First-principles data

| formula | symmetry | measured | method | result |
|---|---|---|---|---|
| BeZnSn2As4 | I-42m | - | r2SCAN | mean electronic permittivity 12.69 |
| 2H-MoSeS | P6_3mc | - | r2SCAN | mean electronic permittivity 12.40; mean static permittivity 12.7; mean polar phonon 35 meV; mean phonon 31 meV |
| TaBi3O7 | C222_1 | - | r2SCAN | mean electronic permittivity 6.01 |
| AlIn2Sb3 | I-4m2 | - | r2SCAN+rVV10 and r2SCAN | mean electronic permittivity 12.85 |
| Mo3WSe8 | P-6m2 | - | r2SCAN | mean electronic permittivity 12.60; mean static permittivity 12.8; mean polar phonon 36 meV; mean phonon 25 meV |
| HgZnSeS | R3m | - | r2SCAN+rVV10 and r2SCAN | mean electronic permittivity 7.93 |
| Ta3LaBa3O12 | R3m | - | r2SCAN | mean electronic permittivity 4.71 |
| hexagonal CdTe | - | CdTe (F-43m): electronic permittivity = 7.1, static permittivity = 10.4 (single crystal, 293 K, polished on pitch, infrared reflectivity) | r2SCAN | mean electronic permittivity 7.30; mean static permittivity 10.1; mean polar phonon 21 meV; mean phonon 13 meV |
| ZnHgSe2 | I-42d | - | r2SCAN+rVV10 and r2SCAN | mean electronic permittivity 8.96 |
| CaNiO3 | P63mc | - | r2SCAN+U and r2SCAN | mean electronic permittivity 5.83 |
| RbTlS2O8 | R32 | - | r2SCAN | mean electronic permittivity 2.89 |
| La3AsO6 | Cmc21 | - | r2SCAN | mean electronic permittivity 4.03 |
| wolframite-type TaGaO4 | - | - | r2SCAN | mean electronic permittivity 4.60; mean static permittivity 20.2; mean polar phonon 82 meV; mean phonon 49 meV |
| K5Te3 | I4/m | - | r2SCAN+rVV10 and r2SCAN | mean electronic permittivity 4.27 |
| beta-VAg3O4 | - | - | r2SCAN | mean electronic permittivity 5.00 |
| Cu2CdGeTe2S2 | C2 | - | r2SCAN | mean electronic permittivity 11.31 |